DFT results

According to r²SCAN, Y2Fe2B2C (#12) has a shear modulus of 81.1 GPa, a Young's modulus of 202 GPa, a Poisson ratio of 0.25, a density of 5.74 g/cm³, a hydrostatic bulk modulus of 132 GPa and a universal anisotropy index of 0.44.
According to r²SCAN, Hf3Au2Al4 (C2/m) has a mean Bader basin volume (Hf) of 15.6 Å³, a mean Bader basin volume (Au) of 28.8 Å³ and a mean Bader basin volume (Al) of 13.9 Å³.
At the r2SCAN+U level, Li3Co3CrO8 (C2/m) shows a net moment of 0.00 μB/atom.
According to r²SCAN, Hf4Co7Si6 (Im-3m) has a computed band gap of 0.00 eV.
At the HSE level, C9H9N5O (P-1) shows a computed least direct gap of 2.47 eV and a computed band gap with spin-orbit coupling of 2.47 eV.
At the r²SCAN level, Ga2S3 (#44) shows a bulk modulus of 37 GPa. Experimentally, Ga2S3 (Cc) has a bulk modulus of 47 GPa (powder, high-pressure X-ray diffraction).
According to r2SCAN+rVV10, K2PuAl2Sb4 (#12) has a largest spin moment within a sphere of 4.88 μB.
At the r²SCAN level, LiLa2Rh4P3 (P-4m2) shows a colour CIELAB (L*) of 72, a colour CIELAB (a*) of 1, a colour CIELAB (b*) of -1 and a colour CIELAB (C*) of 1.
At the HSE level, Ag2PbOsCl8 (#10) shows a computed band gap of 0.84 eV.
According to r²SCAN, WPd6Pt (#38) has a mean Bader charge (W) of 1.19 e, a mean Bader charge (Pd) of -0.12 e and a mean Bader charge (Pt) of -0.46 e.
At the r2SCAN+rVV10 level, C26H20N2 (#5) shows a hole mass (along c) of 2.2 m_e and a hole mass (along b) of 28 m_e.
At the r²SCAN level, PtPb (P63/mmc) shows a resistivity times mean free path along worst axis of 15.6 ×10⁻¹⁶ Ω m².